DFT results

Task: estimate the DFT (r2SCAN) result for K2NaInAs2 [Ibam].
Answer: phonon thermal conductivity κph in the direction where it is highest, from the Boltzmann equation with r2SCAN at 300 K 1.81 W/mK and κL(isotopically pure)/κL(natural) − 1 (r2SCAN, 300 K) 0.17 %

Q: What does DFT (r2SCAN) give for BaSrLuBiO6 [Pc]?
A: The phonon thermal conductivity κph in the direction where it is highest, from the Boltzmann equation with r2SCAN at 300 K is 2.57 W/mK.

Task: estimate the DFT (r2SCAN) result for GePo2O6 [P21/c].
Answer: phonon thermal conductivity κph in the direction where it is highest, from the Boltzmann equation with r2SCAN at 300 K 7.33 W/mK

Task: estimate the DFT (r2SCAN) result for PbSnTeO6 [P-31c].
Answer: phonon thermal conductivity κph in the direction where it is highest, from the Boltzmann equation with r2SCAN at 300 K 4.76 W/mK

Task: estimate the r2SCAN+rVV10 result for ordered Cd0.5Zn0.5SnAs2 [I-4].
Answer: phonon thermal conductivity κph in the direction where it is highest, from the Boltzmann equation with r2SCAN at 300 K 10.30 W/mK

Q: What does DFT (r2SCAN) give for AgMg2InS4 [Cm]?
A: The phonon thermal conductivity κph in the direction where it is highest, from the Boltzmann equation with r2SCAN at 300 K is 2.55 W/mK, the direction-averaged phonon thermal conductivity of the isotopically pure crystal at 300 K from the Boltzmann transport equation with r2SCAN is 1.83 W/mK, the τ_4ph⁻¹/τ_tot⁻¹ for heat-carrying modes (r2SCAN-BTE, T = 300 K) is 27.6 %, the κ-weighted median phonon MFP (r2SCAN, BTE, 300 K) is 6.7 nm, the phononic thermal conductivity κph parallel to the crystallographic a axis at 300 K from the BTE at the r2SCAN level is 1.27 W/mK and the lattice thermal conductivity along the b axis at 300 K (BTE, r2SCAN) is 2.55 W/mK.

Experimentally, InGeTe3 (R-3) has a thermal conductivity of 0.75 W/(m K) (polycrystal, 95% dense, 295 K, laser flash) and a thermal conductivity of 1.083 W/(m K) (polycrystal, 300 K, less the electrons' part, total conductivity less the Wiedemann-Franz electronic part).
Task: estimate the r2SCAN+rVV10 result for InGeTe3 [R-3] (temperature: 300).
Answer: phonon thermal conductivity κph in the direction where it is highest, from the Boltzmann equation with r2SCAN at 300 K 2.28 W/mK, τ_4ph⁻¹/τ_tot⁻¹ for heat-carrying modes (r2SCAN-BTE, T = 300 K) 6.1 %, κ-weighted median phonon MFP (r2SCAN, BTE, 300 K) 36.2 nm, phononic thermal conductivity κph parallel to the crystallographic a axis at 300 K from the BTE at the r2SCAN level 2.28 W/mK, lattice thermal conductivity along the b axis at 300 K (BTE, r2SCAN) 2.28 W/mK and c-axis lattice thermal conductivity at 300 K from the Boltzmann transport equation with r2SCAN 0.71 W/mK

Task: estimate the DFT (r2SCAN) result for Si2Se [Cmce] (temperature: 300, grain: 20) (remark: without scattering by electrons).
Answer: phonon thermal conductivity κph in the direction where it is highest, from the Boltzmann equation with r2SCAN at 300 K 17.11 W/mK, direction-averaged phonon thermal conductivity of the isotopically pure crystal at 300 K from the Boltzmann transport equation with r2SCAN 11.57 W/mK, phononic thermal conductivity κph parallel to the crystallographic a axis at 300 K from the BTE at the r2SCAN level 7.82 W/mK, lattice thermal conductivity along the b axis at 300 K (BTE, r2SCAN) 8.16 W/mK and c-axis lattice thermal conductivity at 300 K from the Boltzmann transport equation with r2SCAN 17.11 W/mK

Task: estimate the DFT (r2SCAN) result for SrGa2Te4 [I-4].
Answer: phonon thermal conductivity κph in the direction where it is highest, from the Boltzmann equation with r2SCAN at 300 K 0.88 W/mK

Q: What does r2SCAN+rVV10 give for BaSnS2 [P21/c]?
A: The phonon thermal conductivity κph in the direction where it is highest, from the Boltzmann equation with r2SCAN at 300 K is 1.86 W/mK.

Q: What does DFT (r2SCAN) give for Zn2VN3 [Cmc21]?
A: The phonon thermal conductivity κph in the direction where it is highest, from the Boltzmann equation with r2SCAN at 300 K is 28.60 W/mK and the κL(isotopically pure)/κL(natural) − 1 (r2SCAN, 300 K) is 3.56 %.

Task: estimate the DFT (r2SCAN) result for Y3GaO6 [Cmc21].
Answer: phonon thermal conductivity κph in the direction where it is highest, from the Boltzmann equation with r2SCAN at 300 K 7.27 W/mK

Task: estimate the DFT (r2SCAN) result for Ba3Ir(CN)3 [P63/m].
Answer: phonon thermal conductivity κph in the direction where it is highest, from the Boltzmann equation with r2SCAN at 300 K 2.86 W/mK

Q: What does DFT (r2SCAN) give for wurtzite MgTe [P63mc]?
A: The phonon thermal conductivity κph in the direction where it is highest, from the Boltzmann equation with r2SCAN at 300 K is 18.39 W/mK.

Q: What does DFT (r2SCAN) give for Ho3ScO6 [R-3]?
A: The phonon thermal conductivity κph in the direction where it is highest, from the Boltzmann equation with r2SCAN at 300 K is 12.96 W/mK and the κL(isotopically pure)/κL(natural) − 1 (r2SCAN, 300 K) is 0.01 %.

Task: estimate the DFT (r2SCAN) result for CuMg2AlSe4 [I-42m].
Answer: phonon thermal conductivity κph in the direction where it is highest, from the Boltzmann equation with r2SCAN at 300 K 5.64 W/mK

Task: estimate the r2SCAN+rVV10 result for LiGaO2 [Pna21].
Answer: phonon thermal conductivity κph in the direction where it is highest, from the Boltzmann equation with r2SCAN at 300 K 25.17 W/mK

Q: What does DFT (r2SCAN) give for Y2TeO6 [P212121]?
A: The phonon thermal conductivity κph in the direction where it is highest, from the Boltzmann equation with r2SCAN at 300 K is 4.64 W/mK.

Task: estimate the DFT (r2SCAN) result for ilmenite-type ZnSnO3 [R-3].
Answer: phonon thermal conductivity κph in the direction where it is highest, from the Boltzmann equation with r2SCAN at 300 K 7.54 W/mK and κL(isotopically pure)/κL(natural) − 1 (r2SCAN, 300 K) 1.22 %

Task: estimate the DFT (r2SCAN) result for ordered Mg0.5Hg0.5O [R-3m].
Answer: phonon thermal conductivity κph in the direction where it is highest, from the Boltzmann equation with r2SCAN at 300 K 29.11 W/mK

Task: estimate the DFT (r2SCAN) result for LaPS [Pnma].
Answer: phonon thermal conductivity κph in the direction where it is highest, from the Boltzmann equation with r2SCAN at 300 K 7.42 W/mK

Q: What does DFT (r2SCAN) give for Zn3Ga2Se6 [Cm] (temperature: 300, grain: 20)?
A: The phonon thermal conductivity κph in the direction where it is highest, from the Boltzmann equation with r2SCAN at 300 K is 7.33 W/mK, the direction-averaged phonon thermal conductivity of the isotopically pure crystal at 300 K from the Boltzmann transport equation with r2SCAN is 7.03 W/mK, the τ_4ph⁻¹/τ_tot⁻¹ for heat-carrying modes (r2SCAN-BTE, T = 300 K) is 8.1 %, the κ-weighted median phonon MFP (r2SCAN, BTE, 300 K) is 122.6 nm, the phononic thermal conductivity κph parallel to the crystallographic a axis at 300 K from the BTE at the r2SCAN level is 6.96 W/mK and the lattice thermal conductivity along the b axis at 300 K (BTE, r2SCAN) is 6.43 W/mK.

Task: estimate the DFT (r2SCAN) result for monoclinic Ba2TiO4.
Answer: phonon thermal conductivity κph in the direction where it is highest, from the Boltzmann equation with r2SCAN at 300 K 1.55 W/mK

Task: estimate the DFT (r2SCAN) result for ErBiO3 [R3c].
Answer: phonon thermal conductivity κph in the direction where it is highest, from the Boltzmann equation with r2SCAN at 300 K 3.49 W/mK